[PET-OMat-S (machine-learned potential)] chalcopyrite GaP0.5As0.5: volume = 22.3 Å³ per atom
[MACE-MPA-0 (machine-learned potential)] brookite TiO2 (space group Pbca): volume = 11.1 Å³ per atom; vs measured: volume = 10.72 Å³/atom (diffraction)
[LDA] CdI2-type MgI2: volume = 32.1 Å³ per atom; vs measured: volume = 34.18 Å³/atom (150 K, diffraction)
[PET-OMAD-S (machine-learned potential)] Tl4InGa3Se8 (space group P-42m): volume = 25.8 Å³ per atom
[r2SCAN] Mg2SnSiO6 (space group R3): volume = 9.9 Å³ per atom
[PET-MAD-S 1.6 (machine-learned potential)] BaZn2P2 (space group I4/mmm): volume = 21.2 Å³ per atom; vs measured: volume = 21.37 Å³/atom (diffraction)
[r2SCAN] TiSiO4 (space group Cmmm): volume = 9.1 Å³ per atom
[PBE+D3(BJ)] Bi4Sb2Te9 (space group C2/m): volume = 32.9 Å³ per atom
[optB88-vdW] zinc-blende GaP (space group F-43m): volume = 21.3 Å³ per atom; vs measured: volume = 20.24 Å³/atom (diffraction)
[PBE+D3(BJ)] 1T-NbSe2: volume = 20.7 Å³ per atom; vs measured: NbSe2 (P-6m2): volume = 21.56 Å³/atom (diffraction)
[PET-OMat-S (machine-learned potential)] Al4AsP3 (space group P-43m): volume = 21.5 Å³ per atom
[LDA] ordered InSb0.5P0.5 (space group P-4m2): volume = 29.1 Å³ per atom
[CHGNet 0.3.0 (machine-learned potential)] zincblende Si0.5Ge0.5: volume = 22.1 Å³ per atom
[rigid-ion Morse (force field)] TiGeO4 (space group P2_1/c): volume = 9.9 Å³ per atom
[PBEsol] YGaAlN3 (space group Cm): volume = 13.1 Å³ per atom
[PBEsol] Ru3Ga (space group I4/mmm): volume = 13.5 Å³ per atom